Formula & Symmetry & Case & measured & Method & Remark & Average volume per atom [A^3/atom] \\
\hline
ordered Sc0.25Al0.75N & P3m1 & - & - & PET-MAD-S 1.6 (machine-learned potential) & - & 11 \\
HfTaTi2O8 & Cmmm & - & - & DFT-PBEsol & - & 11 \\
ordered Sn0.125Si0.875C & Cm & pressurized to 6 GPa & - & DFT-PBEsol & - & 11 \\
CuGaAl & F-43m & - & - & optB86b-vdW & - & 16 \\
ordered Ge0.2Si0.8 & R-3m & +0.75% uniaxial deformation along [1-100] & - & PET-MAD-S 1.6 (machine-learned potential) & - & 21 \\
Fe2CoPt & Pmm2 & (001)-plane biaxial strain: -0.8% & - & EAM (force field) & doubtful: it relaxed to a cell whose proportions differ from the given one's by over 8% & 12 \\
MnZnO2 & P3m1 & (0001)-plane biaxial strain: -1.5% & - & SevenNet-l3i5 (machine-learned potential) & - & 13 \\
SrSnBr4 & P4/nmm & pressurized to 3 GPa & - & r2SCAN+rVV10 & - & 28 \\
SrMgFeH6 & F-43m & - & - & SevenNet-0 (machine-learned potential) & - & 10 \\
In2GaAlO6 & P-6m2 & +0.8% uniaxial strain along [0001] & - & SevenNet-l3i5 (machine-learned potential) & - & 12 \\
Co3InN & Pm-3m & +1% uniaxial strain along [111] & - & DFT-PBE & - & 11 \\
anti-Ruddlesden-Popper Ba4Sb2O & I4/mmm & -1.5% uniaxial strain along [110] & unstrained Ba4Sb2O (I4/mmm): volume = 33.55 Å³/atom (diffraction) & DFT-PBE & - & 36 \\
ZrPtSe4 & P-3m1 & - & - & GFN1-xTB (tight binding) & doubtful: it relaxed to a cell whose proportions differ from the given one's by over 8% & 21 \\
ordered SrHf0.5Ti0.5O3 & Fm-3m & (111)-plane biaxial strain: +1.6% & - & MACE-MPA-0 (machine-learned potential) & - & 13 \\
ordered Sn0.5Ge0.5Se0.25S0.5Te0.25 & P1 & - & - & DFT-PBEsol & - & 24 \\
Be2NiAgAl2 & Pm & pressurized to 12 GPa & - & DFT-PBEsol & - & 12 \\
WMoCSi & P3m1 & +2% biaxial strain in the (0001) plane & - & PET-MAD-S 1.6 (machine-learned potential) & - & 13 \\
TiTaC2 & Pmm2 & - & - & DFT-PBE & - & 11 \\
zinc-blende gallium antimonide & F-43m & - & - & PET-OMat-S (machine-learned potential) & - & 30 \\
ScSb3Se2Te4 & R3m & - & - & MACE-MPA-0+D3(BJ) (machine-learned potential) & - & 29 \\
ordered Hf0.25Ti0.75O2 & P2/m & - & - & DFT (LDA) & - & 11 \\
tantala (Ta2O5) & I4/mmm & pressurized to 10 GPa & Ta2O5 (Pmmm) at ambient pressure: volume = 12.73 Å³/atom (diffraction) & DFT-PBEsol & - & 18 \\
L12 Pt3Ga & Pm-3m & - & Pt3Ga (P4/mbm): volume = 14.76 Å³/atom (diffraction) & DFT-PBE & - & 15 \\
Co2Ni3Si10 & Immm & (001)-plane biaxial strain: +2% & - & GFN1-xTB (tight binding) & - & 15 \\
wurtzite gallium nitride & - & - & volume = 11.52 Å³/atom (diffraction) & LAK & - & 12 \\
ordered Ba0.5Ca0.5TiO3 & Pm & - & - & DFT-PBEsol & - & 12 \\
brunogeierite (GeFe2O4) & - & (110)-plane biaxial strain: +2.4% & unstrained GeFe2O4 (Fd-3m): volume = 10.63 Å³/atom (diffraction) & DFT-PBEsol & - & 11 \\
InGaNSb & R3m & (0001)-plane biaxial strain: +1% & - & DFT-PBE & - & 23 \\
Ga5Al3N8 & Cm & Cm order with 50% unlike pairs & - & PET-MAD-S 1.6 (machine-learned potential) & - & 11 \\
RuCo2NiSi8 & P4/mmm & - & - & DFT (LDA) & - & 13 \\
Ta4MoWCo2 & P4/mmm & - & - & DFT-PBE & - & 16 \\
CoCu3Al8 & C2 & +1% biaxial strain in the (001) plane & - & DFT-PBEsol & - & 14 \\